tetragonal Hg₂SeS (space group P4̄m2), -3.6% biaxial strain in the (100) plane; SevenNet-l3i5 (machine-learned potential) (remark: without LO-TO splitting); top optical phonon 227 cm⁻¹
2H-SiC (space group P63mc); PET-OMAD-S (machine-learned potential) (remark: without LO-TO splitting); top optical phonon 839 cm⁻¹ [experimental value: SiC (3C (zinc blende), F-43m): highest zone-centre phonon 797.5 cm⁻¹ (292 K, FTIR reflectance)]
orthorhombic MoW (space group Cmmm), -0.8% uniaxial strain along [001]; AM05 (remark: without LO-TO splitting); top optical phonon 259 cm⁻¹
cubic NbO (space group Pm3̄m), +2% biaxial strain in the (001) plane; GGA-PBE (remark: without LO-TO splitting); top optical phonon 499 cm⁻¹
trigonal TiS₂ (space group P3̄m1), +3% biaxial strain in the (0001) plane; LDA (remark: without LO-TO splitting); top optical phonon 366 cm⁻¹
triclinic Ga₁₂P₆As₃BiSb₂ (space group P1); PET-OMat-S+D3(BJ) (machine-learned potential) (remark: without LO-TO splitting); top optical phonon 352 cm⁻¹
tetragonal Cd₃SnSe₃Te (space group P4mm); LDA (remark: without LO-TO splitting); top optical phonon 166 cm⁻¹
MoWS₄, 2D sheet, +0.75% biaxial strain in its plane; Stillinger-Weber (force field) (remark: without LO-TO splitting); top optical phonon 498 cm⁻¹